Simulation summary

GW (G0W0@HSE06) gives a Pd dopant on a Ca site in scheelite-type CaMoO4 (sublattice concentration 1/4) a computed largest energy gap near the Fermi level of 4.001 eV and a computed occupied-unoccupied gap of 4.001 eV. Measurements on undoped CaMoO4 (I41/a) find a band gap of 3.87 eV (powder, optical band gap).
r2SCAN gives Be4CoAl [F-43m, cubic] a computed largest energy gap near the Fermi level of 0.559 eV and a computed occupied-unoccupied gap of 0.559 eV.
HSE06 predicts that a neutral interstitial F atom in MgY2S4 [Cmc21, orthorhombic] (42-atom supercell) has a computed largest energy gap near the Fermi level of 2.213 eV and a computed occupied-unoccupied gap of 0.000 eV. In experiments on undoped MgY2S4 (phase not stated), the band gap is 2.38 eV (monoclinic).
HISS gives an O dopant on a Br site (site 2 of 2) in RbK2SbBr6 [R3, rhombohedral] (sublattice concentration 1/18) a computed largest energy gap near the Fermi level of 2.725 eV, a computed occupied-unoccupied gap of 1.203 eV, a net spin magnetisation per cell of 1 Bohr magnetons and a largest single-site spin moment (m_max) of 0.193 Bohr magnetons.
HSE06 predicts that a neutral Mg vacancy in MgSe2 [Pnnm] (24-atom cell) (remark: doubtful: the moment doesn't fit the electron count, so bands are partly filled on this k-mesh) has a computed largest energy gap near the Fermi level of 1.491 eV, a computed occupied-unoccupied gap of 0.000 eV, a net spin magnetisation per cell of 1.25 Bohr magnetons and a largest single-site spin moment (m_max) of 0.110 Bohr magnetons.
GW (G0W0@r²SCAN) gives Zn3STe2 [P63mc, hexagonal] a computed largest energy gap near the Fermi level of 1.520 eV and a computed occupied-unoccupied gap of 1.520 eV.
LDA gives a Ge dopant on a B site in SrB2PtO6 [R-3, rhombohedral] (doped with 25% germanium) a computed largest energy gap near the Fermi level of 1.372 eV and a computed occupied-unoccupied gap of 0.034 eV.
HSE06 predicts that a neutral I interstitial in Li2TlI3 [P-4m2, tetragonal] (48-atom supercell) has a computed largest energy gap near the Fermi level of 1.607 eV, a computed occupied-unoccupied gap of 0.871 eV, a net spin magnetisation per cell of 1 Bohr magnetons and a largest single-site spin moment (m_max) of 0.290 Bohr magnetons.
HSE06 gives a neutral vacant As site (site 6 of 6) in GaAlAs2 [Pm, monoclinic] (48-atom supercell) a computed largest energy gap near the Fermi level of 0.891 eV and a computed occupied-unoccupied gap of 0.000 eV.
HSE06 gives a neutral O interstitial in KAlC2O6 [R-3, rhombohedral] (40-atom supercell) a computed largest energy gap near the Fermi level of 6.454 eV and a computed occupied-unoccupied gap of 6.454 eV.
HSE06+D3(BJ) predicts that a K dopant on a Bi site in rhombohedral Bi2Se3 (sublattice concentration 1/14) has a computed largest energy gap near the Fermi level of 0.974 eV and a computed occupied-unoccupied gap of 0.034 eV. In experiments on undoped Bi2Se3 (R-3m), the optical gap is 0.29 eV (295 K, onset of interband absorption in infrared transmittance).
optB88-vdW gives a Ge dopant on an Al site in Ga3AlP4 [I212121, orthorhombic] (sublattice concentration 1/4) a computed largest energy gap near the Fermi level of 1.096 eV and a computed occupied-unoccupied gap of 0.000 eV.
r2SCAN gives a neutral vacant B site in Ga2Al3BAs6 [Cm, monoclinic] (72-atom supercell) a computed largest energy gap near the Fermi level of 0.851 eV and a computed occupied-unoccupied gap of 0.000 eV.
HSE06+D3(BJ) gives Ga4TeSe3 [P21/m, monoclinic] a computed largest energy gap near the Fermi level of 1.597 eV and a computed occupied-unoccupied gap of 1.597 eV.
HSE06 predicts that Cs3H2F [P-3m1, trigonal] has a computed largest energy gap near the Fermi level of 3.817 eV and a computed occupied-unoccupied gap of 3.817 eV.
PBEsol predicts that Pb4S2SeTe [R-3m, rhombohedral] has a computed largest energy gap near the Fermi level of 0.302 eV and a computed occupied-unoccupied gap of 0.302 eV.
HSE06 gives a Cd dopant on a Ga site in chalcopyrite AgGaSe2 [I-42d, tetragonal] (sublattice concentration 1/10) a computed largest energy gap near the Fermi level of 1.316 eV and a computed occupied-unoccupied gap of 0.000 eV. Measurements on undoped AgGaSe2 (chalcopyrite, I-42d) find a band gap of 1.8 eV (298 K, direct).
r2SCAN predicts that Ba2ZnO2Cl2 [C2/m, monoclinic] has a computed largest energy gap near the Fermi level of 4.498 eV and a computed occupied-unoccupied gap of 4.498 eV.
HSE06 predicts that Sr2AlO3H [I4mm, tetragonal] has a computed largest energy gap near the Fermi level of 5.247 eV and a computed occupied-unoccupied gap of 5.247 eV.
HSE06 gives a sheet of Sb2AsS2 a computed largest energy gap near the Fermi level of 1.666 eV and a computed occupied-unoccupied gap of 1.666 eV.
mBEEF gives a Ga dopant on an Al site in NaAlI4 [I-4, tetragonal] (sublattice concentration 1/8) a computed largest energy gap near the Fermi level of 3.662 eV and a computed occupied-unoccupied gap of 3.662 eV.
LDA gives Ga4Al2N5P [R3, rhombohedral] a computed largest energy gap near the Fermi level of 1.963 eV and a computed occupied-unoccupied gap of 1.963 eV.
PBEsol gives a Ti dopant on a Ge site (6-fold site) in γ-Ge3N4 [Fd-3m, cubic] (sublattice concentration 1/24) a computed largest energy gap near the Fermi level of 1.678 eV and a computed occupied-unoccupied gap of 1.678 eV.
HSE06 gives a neutral vacant Br site in Cs2BrClF2 [I4mm, tetragonal] (30-atom supercell) (remark: doubtful) a computed largest energy gap near the Fermi level of 2.796 eV.
r2SCAN predicts that a neutral vacant Ba site (12-fold site) in 6H-Ba3SrTa2O9 (30-atom supercell) (remark: doubtful: the moment doesn't fit the electron count, so bands are partly filled on this k-mesh) has a computed largest energy gap near the Fermi level of 4.069 eV and a computed occupied-unoccupied gap of 0.000 eV.
GW (G0W0@r²SCAN) predicts that an As dopant on a S site (site 2 of 2) in a sheet of Mo2S2SeTe (doped with 12.5% arsenic) has a computed largest energy gap near the Fermi level of 1.264 eV.
HSE06 predicts that a Pb dopant on a Na site in Fr2NaAlCl6 [Fm-3m, cubic] (sublattice concentration 1/4) has a computed largest energy gap near the Fermi level of 4.772 eV, a computed occupied-unoccupied gap of 0.000 eV, a net spin magnetisation per cell of 1 Bohr magnetons and a largest single-site spin moment (m_max) of 0.316 Bohr magnetons.
CAM-B3LYP gives ZrPtS3Te [P3m1, trigonal] (remark: doubtful) a computed largest energy gap near the Fermi level of 3.031 eV and a computed occupied-unoccupied gap of 3.031 eV.
r²SCAN+rVV10 predicts that CsCrSe2 [R-3m] has a computed largest energy gap near the Fermi level of 1.322 eV and a computed occupied-unoccupied gap of 1.322 eV.
HSE06 predicts that neutral antisite Ba on the Na sublattice in Na3Ba3AsSb2 [P-62m, hexagonal] (27-atom supercell) has a computed largest energy gap near the Fermi level of 1.192 eV and a computed occupied-unoccupied gap of 0.000 eV.
vdW-DF-cx predicts that MgCdSTe [P3m1, trigonal] has a computed largest energy gap near the Fermi level of 0.463 eV and a computed occupied-unoccupied gap of 0.463 eV.
HSE06 gives Cu3PS4 [Pmn21, orthorhombic] a computed largest energy gap near the Fermi level of 2.329 eV and a computed occupied-unoccupied gap of 2.329 eV.